According to HSE06, ZnSn2F6 (C2/m, no. 12) has a computed least direct gap of 4.68 eV, a computed band gap with spin-orbit coupling of 4.56 eV and a computed least direct gap with spin-orbit coupling of 4.66 eV.
According to HSE06, C9H14F5PSe (P-1) has a computed least direct gap of 3.95 eV and a computed band gap with spin-orbit coupling of 3.92 eV.
At the HSE06 level, NaReBr6 (C2/m, no. 12) shows a computed least direct gap of 0.45 eV.
At the HSE06 level, Rb3AuSi4 (Pmmn, no. 59) shows a computed least direct gap of 1.56 eV, a computed band gap with spin-orbit coupling of 1.22 eV and a computed least direct gap with spin-orbit coupling of 1.48 eV.
According to r2SCAN+rVV10, Cs3RbCu2As2 (Pm, no. 6) has a computed least direct gap of 1.21 eV.
At the HSE06 level, MnV(PO4)2(OH)2 (P-1, no. 2) shows a computed least direct gap of 2.87 eV.
At the HSE06 level, CuCoP2O7 (P1, no. 1) shows a computed least direct gap of 3.12 eV.
At the r2SCAN level, PbClF (Pnma, no. 62) shows a computed least direct gap of 4.55 eV and a computed band gap with spin-orbit coupling of 3.75 eV. Experimentally, PbClF (P4/nmm) has a band gap of 5.2 eV (single crystal, reflection spectroscopy).
According to r2SCAN, tau-Zr(HPO4)2 has a computed least direct gap of 5.24 eV.
At the HSE06 level, BaPd2O3 (I41/amd) shows a computed least direct gap of 3.02 eV and a computed band gap with spin-orbit coupling of 2.76 eV.
At the HSE06 level, TlHgPS4 (P2_1/m, no. 11) shows a computed least direct gap of 2.11 eV, a computed band gap with spin-orbit coupling of 1.94 eV and a computed least direct gap with spin-orbit coupling of 2.07 eV.
According to r2SCAN, BaCu3Ti4O12 (Im-3, no. 204) has a computed least direct gap of 1.28 eV.
According to HSE06, Ba2CaSn2 (C2/m, no. 12) has a computed least direct gap of 0.21 eV, a computed band gap with spin-orbit coupling of 0.09 eV and a computed least direct gap with spin-orbit coupling of 0.22 eV.
According to GW (G0W0 from r2SCAN), Sr(SCN)2 (C2/c, no. 15) has a computed least direct gap of 6.67 eV, a quasiparticle weight at valence top of 0.79, a quasiparticle weight at conduction bottom of 0.82, a computed band gap with spin-orbit coupling of 6.59 eV and a computed least direct gap with spin-orbit coupling of 6.67 eV.
According to HSE06, Cu2GeF8 (C2/m, no. 12) has a computed least direct gap of 5.10 eV.
According to r2SCAN+U+rVV10, CsMn2PuCl8 (R-3) has a computed least direct gap of 1.15 eV and a computed band gap with spin-orbit coupling of 0.98 eV.